MgTiRhPt (space group P-42m) | DFT (PBEsol) | volume per atom: 15 Å^3/atom
AlGa₅PNAs₄ (space group Cm, monoclinic) | PET-OMat-S (machine-learned potential) | volume per atom: 21 Å^3/atom
Pt | TM | volume per atom: 15 Å^3/atom; vs measured: volume = 15.08 Å³/atom (diffraction)
Zn₃Hg₃Se₂Te₄ (space group Pmm2, orthorhombic) | r2SCAN meta-GGA | volume per atom: 30 Å^3/atom
CsZnI₃ (cesium zinc iodide) (space group C2/m, monoclinic) | PET-OMAD-S (machine-learned potential) | volume per atom: 42 Å^3/atom
GaAlRh₂Ir₂Ca₄ (space group C2, monoclinic) | HSE06 hybrid DFT | volume per atom: 20 Å^3/atom
Sr5Ga2 (space group C2/c) | r2SCAN+D3(BJ) | volume per atom: 40 Å^3/atom
Pt-Ni-Al compound Pt₃NiAl₄ (space group P4/mmm, tetragonal) | MACE-MPA-0 (machine-learned potential) (remark: doubtful: it relaxed to a cell whose proportions differ from the given one's by over 8%) | volume per atom: 14 Å^3/atom